Simulation summary

formula & space group & system & theory & V/N [Å³/atom] & experiment \\
\hline
PbSnTe2 & No. 123 & [100] axis strained uniaxially by +1.5% & PET-MAD-S 1.6 (machine-learned potential) & 34 & - \\
In2B5P7 & No. 160 & - & PET-OMAD-S (machine-learned potential) & 15 & - \\
TbFe6Ge6 & No. 63 & - & PBE & 14 & volume = 14.19 Å³/atom (diffraction) \\
Ba4PbZr5O15 & No. 123 & - & r2SCAN & 15 & - \\
Cs2GeSnBr2Cl4 & I4/mmm & - & r2SCAN & 33 & - \\
CuSnO2 & No. 99 & - & r²SCAN+D3(BJ) & 16 & - \\
NaHF2 (sodium hydrogen fluoride) & No. 166 & - & RPBE & 13 & volume = 11.98 Å³/atom (diffraction) \\
TiMoH & Amm2 & -2.4% biaxial strain in the (001) plane & PBEsol & 11 & - \\
W4FeNiB4 & No. 12 & -1.5% equibiaxial strain in (100) & PBEsol & 10 & - \\
CoCu & P-6m2 & - & SevenNet-l3i5 (machine-learned potential) & 11 & - \\
TlInAsBr & No. 69 & -1% equibiaxial strain in (100) & PBEsol & 27 & - \\
MgGeO2 & No. 99 & - & rev-vdW-DF2 & 15 & - \\
CSnO4 & No. 166 & at 8 GPa & PBE & 16 & - \\
simple cubic tin & - & input structure in space group R-3m & PBE & 29 & Sn (I41/amd): volume = 27.06 Å³/atom (298 K, diffraction) \\
ZrN (zirconium mononitride) & No. 194 & starting prototype: NiAs & PET-OMAD-S (machine-learned potential) & 12 & ZrN (Fm-3m): volume = 11.99 Å³/atom (diffraction) \\
Al3PBiSb & No. 156 & - & PET-OMat-S (machine-learned potential) & 28 & - \\
MnFeNi6 & P4/mmm & -1.2% biaxial strain in the (110) plane & PBE & 11 & - \\
HgMn2SSe2 & No. 44 & - & PBE & 26 & - \\
smithsonite (ZnCO3) & R-3c & +0.8% biaxial strain in the (0001) plane & PBEsol & 9 & unstrained ZnCO3 (R-3c): volume = 9.39 Å³/atom (diffraction) \\
Zn2Al2O5 & No. 194 & -3% equibiaxial strain in (10-10) & SevenNet-l3i5 (machine-learned potential) & 10 & - \\
Ni (nickel) & No. 225 & - & LDA & 10 & volume = 10.94 Å³/atom (293 K, diffraction) \\
SMoO6 & No. 123 & at 5 GPa & PBEsol & 11 & SMoO6 (C2/c) at ambient pressure: volume = 14.08 Å³/atom (153 K, diffraction) \\
Pb2TiSnO6 & No. 107 & at 1.5 GPa & PBE & 14 & - \\
Li3As (lithium arsenide) & No. 225 & - & PBE & 14 & Li3As (P63/mmc): volume = 16.27 Å³/atom (diffraction) \\
CaMgMnO4 & Fmm2 & - & PBEsol & 11 & - \\
Co2C (dicobalt carbide) & No. 58 & - & PBE & 9 & volume = 9.38 Å³/atom (diffraction) \\
zinc-blende gallium(III) nitride & No. 216 & [111] axis strained uniaxially by +1% & Stillinger-Weber (force field) & 12 & unstrained GaN (P63mc): volume = 11.52 Å³/atom (diffraction) \\
MoSSe & No. 187 & +2% equibiaxial strain in (0001) & LDA & 19 & - \\
Zr3S4 & No. 65 & -3% equibiaxial strain in (100) & PET-OMat-S (machine-learned potential) & 19 & - \\
Mn3Fe5 & No. 35 & at 12 GPa & MEAM (force field) & 11 & - \\
Ta & Im-3m & at 2 GPa & PBEsol & 18 & Ta (Im-3m) at ambient pressure: volume = 18.06 Å³/atom (diffraction) \\
Zn2SSe & No. 156 & -3% equibiaxial strain in (0001) & MACE-MPA-0 (machine-learned potential) & 21 & - \\